DFT results

Measurements on unstrained PdPtF6 (R-3) find a volume of 13.11 Å³/atom (diffraction).
Q: What does r2SCAN give for PdPtF6 (space group R-3) (-0.5% uniaxial strain along [0001])?
A: The volume per atom is 13.3 A^3/atom.

Q: What does HSE06 give for NbIr (space group Cmcm) (remark: doubtful: it includes the strain energy of another functional's geometry)?
A: The enthalpy of formation is -0.66 eV atom⁻¹.

Task: estimate the LDA result for ordered CdSiP0.5Sb0.5As (space group C2) (remark: doubtful: it includes the strain energy of another functional's geometry).
Answer: enthalpy of formation -0.05 eV atom⁻¹

Q: What does HSE06 give for LaAuZnP2 (space group P3m1) (on the lattice of LaAuZnAs2) (remark: doubtful)?
A: The calculated lowest direct bandgap is 0.288 eV.

Q: What does HSE06 give for SrLa2PbO6 (space group R-3) (on the lattice of SrLa2SnO6)?
A: The calculated lowest direct bandgap is 4.939 eV.

Task: estimate the PBEsol result for CaInO2Br (space group C2/m).
Answer: θD from elastic constants 262.3 K

Q: What does HSE06 give for K2Li2TiSe4 (space group C222)?
A: The calculated E_gap is 2.80 eV.

In experiments on unstrained Fe (Im-3m), the volume is 11.76 Å³/atom (298 K, diffraction).
Task: estimate the PET-OMat-S (machine-learned potential) result for hcp elemental iron (-0.75% biaxial strain in the (11-20) plane).
Answer: volume per atom 10.1 A^3/atom

Task: estimate the vdW-DF-cx result for ordered Cd0.5Zn0.5S (space group I-42d).
Answer: calculated lowest direct bandgap 1.408 eV

Q: What does rMGGAC give for RbKS (space group P4/nmm)?
A: The harmonic average of the effective mass of holes over crystal directions is 2.180 m₀.

Task: estimate the PET-OMat-S+D3(BJ) (machine-learned potential) result for ordered GaTe0.5S0.5 (space group P-3m1) (+2.25% shear strain between [1-100] and [0001]) (remark: without LO-TO splitting).
Answer: highest phonon wavenumber at q = 0 (without LO–TO splitting) 301 1/cm

Q: What does PET-MAD-S 1.6+D3(BJ) (machine-learned potential) give for ordered Mo0.5W0.5Se1.75S0.25 (space group Cm) (-0.5% uniaxial strain along [001])?
A: The volume per atom is 20.3 A^3/atom.